Compound; Symmetry; Case; Method; Remark; Result; expt.
Pt3Ag2; P-3m1; Zn substituting for Pt (next to 3 Ag and 9 Pt), 1 in 21; r2SCAN; -; "unit cell dimension a 2.771 angstrom; c 11.91 angstrom; average nearest-neighbor distance at the 12-coordinate dopant site 2.806 angstrom; volumetric strain based on volume per atom -0.244 %"; -
Ca2V3O8; C2/m, #12; -; HSE06; -; "unit cell dimension a 11.15 angstrom; cell length b 6.168 angstrom; c 4.859 angstrom; ρ 3.850 g/cm^3; ⟨d_NN⟩ 1.909 angstrom; cell angle beta (conventional cell) 111.3 °"; -
Cu2HfP2; P-3m1, #164; -; r2SCAN; -; "unit cell dimension a 3.783 angstrom; c 6.131 angstrom"; a = 3.799, c = 6.16 Å (powder)
Cu2ZnSnSe4; I-42m; Sb substituting for Se, 1 in 16; r2SCAN; -; "unit cell dimension a 5.699 angstrom; c 11.53 angstrom; average nearest-neighbor distance at the 4-coordinate dopant site 2.589 angstrom; volumetric strain based on volume per atom 1.233 %"; -
Ga4Al3P4As3; Cm, #8; Hg_Al center (site 3 of 3), 1/9 substitution; r2SCAN; -; "unit cell dimension a 17.23 angstrom; cell length b 3.910 angstrom; c 9.670 angstrom; average nearest-neighbor distance at the 4-coordinate dopant site 2.572 angstrom; volumetric strain based on volume per atom 0.865 %"; -
Sc3AsTe3; P21/m; -; r2SCAN; -; "unit cell dimension a 8.197 angstrom; cell length b 4.038 angstrom; c 11.45 angstrom"; -
Sr2LaCoMnO7; I4mm, #107; N_O center (next to 1 Co and 1 Mn), 1/28 substitution; PBEsol; -; "unit cell dimension a 3.803 angstrom; c 19.77 angstrom; average nearest-neighbor distance at the 2-coordinate dopant site 1.855 angstrom; volumetric strain based on volume per atom 0.388 %"; -
TiNiC; P-62m, #189; -; r2SCAN; -; "unit cell dimension a 5.637 angstrom; c 3.160 angstrom"; -
CuSi2P3; Cc; -; r2SCAN; -; "unit cell dimension a 6.383 angstrom; cell length b 11.10 angstrom; c 6.389 angstrom"; -
VMo; Pm-3m, #221; -; r2SCAN; -; "unit cell dimension a 3.060 angstrom; ρ 8.511 g/cm^3; ⟨d_NN⟩ 2.650 angstrom; mean bond length at the Mo site for 8-fold coordination 2.650 angstrom"; -
L12 TiAl3; -; Pt_Ti center, 1/8 substitution; r2SCAN; -; "unit cell dimension a 3.963 angstrom; average nearest-neighbor distance at the 12-coordinate dopant site 2.843 angstrom; volumetric strain based on volume per atom 0.539 %"; -
ZnSiO3; Ibam, #72; -; HSE06; -; "unit cell dimension a 9.399 angstrom; cell length b 10.90 angstrom; c 5.470 angstrom"; -
ScRuSi; P-62m, #189; -; r2SCAN; -; "unit cell dimension a 6.893 angstrom; c 3.358 angstrom"; a = 6.878, c = 3.375 Å (hexagonal Fe2P-type (ZrNiAl-type), 300 K, powder XRD)
YRuIrB2; I-4m2, #119; -; r2SCAN; -; "unit cell dimension a 3.914 angstrom; c 9.397 angstrom"; -
MgLa2TiO6; P21/c; -; r2SCAN; -; "unit cell dimension a 5.558 angstrom; cell length b 5.588 angstrom; c 9.624 angstrom"; a = 5.564 Å (powder XRD, on the paper's own axes)
In3AlAsSb3; Amm2, #38; Ge_As center, 1/4 substitution; r2SCAN; -; "unit cell dimension a 4.491 angstrom; cell length b 8.923 angstrom; c 12.77 angstrom; average nearest-neighbor distance at the 4-coordinate dopant site 2.637 angstrom; volumetric strain based on volume per atom 0.056 %"; -
AgHg2AlTe4; I-42m; Ga substituting for Hg, 1 in 8; r2SCAN; -; "unit cell dimension a 6.512 angstrom; c 12.45 angstrom; average nearest-neighbor distance at the 4-coordinate dopant site 2.712 angstrom; volumetric strain based on volume per atom -0.222 %"; -
chalcopyrite AgGaSe2; -; -; r2SCAN; -; "unit cell dimension a 6.014 angstrom; c 11.00 angstrom"; a = 5.98 Å (chalcopyrite, 300 K)
rutile MgF2; P42/mnm; Ca substituting for Mg, 1 in 8; HSE06; -; "unit cell dimension a 4.722 angstrom; c 3.115 angstrom; average nearest-neighbor distance at the 6-coordinate dopant site 2.199 angstrom; volumetric strain based on volume per atom 5.562 %"; -
wolframite-type InVO4; -; Y_In center, 1/4 substitution; PBEsol; -; "unit cell dimension a 4.803 angstrom; cell length b 5.563 angstrom; c 4.979 angstrom; average nearest-neighbor distance at the 6-coordinate dopant site 2.273 angstrom; volumetric strain based on volume per atom 0.804 %"; -
In3Ga4P5As2; Cm; -; r2SCAN; -; "unit cell dimension a 6.983 angstrom; cell length b 4.031 angstrom; c 23.29 angstrom"; -
Rb2LaBiS4; P2/m, #10; Ca_La center, 1/4 substitution; r2SCAN; -; "unit cell dimension a 7.289 angstrom; cell length b 4.219 angstrom; c 8.056 angstrom; average nearest-neighbor distance at the 6-coordinate dopant site 2.878 angstrom; volumetric strain based on volume per atom -1.160 %"; -
La2Au4ZnGa3; P-4m2, #115; In_Ga center (5-fold site), 1/12 substitution; r2SCAN; -; "unit cell dimension a 4.492 angstrom; c 10.41 angstrom; average nearest-neighbor distance at the 5-coordinate dopant site 2.748 angstrom; volumetric strain based on volume per atom 1.004 %"; -
CaMgGa2Al; -; (100) film, about 11 Å thick; PBEsol; -; "unit cell dimension a 4.251 angstrom; cell length b 11.38 angstrom; ⟨d_NN⟩ 2.690 angstrom; thickness between the outermost atoms 9.033 angstrom"; -
Zr3GeO8; I-42m; -; r2SCAN; -; "unit cell dimension a 5.015 angstrom; c 10.49 angstrom"; a = 5.005, c = 10.452 Å (diffraction)
Ta2W2MoRu5; P2/m; -; r2SCAN; -; "unit cell dimension a 6.916 angstrom; cell length b 2.968 angstrom; c 7.462 angstrom"; -
MgLa2NbO6; R-3; -; r2SCAN; -; "unit cell dimension a 5.754 angstrom; c 13.30 angstrom"; -
ScCoNiGe2; I-4m2; -; PBEsol; -; "unit cell dimension a 3.816 angstrom; c 9.960 angstrom; ρ 7.050 g/cm^3; ⟨d_NN⟩ 2.429 angstrom; closest atom–atom distance 2.297 angstrom"; -
Ga3AlSb4; I222; In substituting for Ga (site 2 of 2), 1 in 9; r2SCAN; -; "unit cell dimension a 3.170 angstrom; cell length b 7.764 angstrom; c 15.49 angstrom; average nearest-neighbor distance at the 6-coordinate dopant site 3.083 angstrom; volumetric strain based on volume per atom 1.585 %"; -
MgPt5Ga; P4/mmm, #123; -; r2SCAN; -; "unit cell dimension a 3.922 angstrom; c 7.233 angstrom"; -
ecandrewsite (ZnTiO3); -; Ge_O center, 1/24 substitution; HSE06; doubtful: the cells may differ in a second way, such as a distortion that only some of them made, so their differences needn't come from the stated change; "unit cell dimension a 5.231 angstrom; c 14.93 angstrom; average nearest-neighbor distance at the 4-coordinate dopant site 2.326 angstrom; volumetric strain based on volume per atom 9.941 %"; -
Cd5ZnSe3Te3; P3m1, #156; P_Te center (site 2 of 3), 1/9 substitution; r2SCAN; -; "unit cell dimension a 4.375 angstrom; c 21.90 angstrom; average nearest-neighbor distance at the 4-coordinate dopant site 2.399 angstrom; volumetric strain based on volume per atom -2.077 %"; -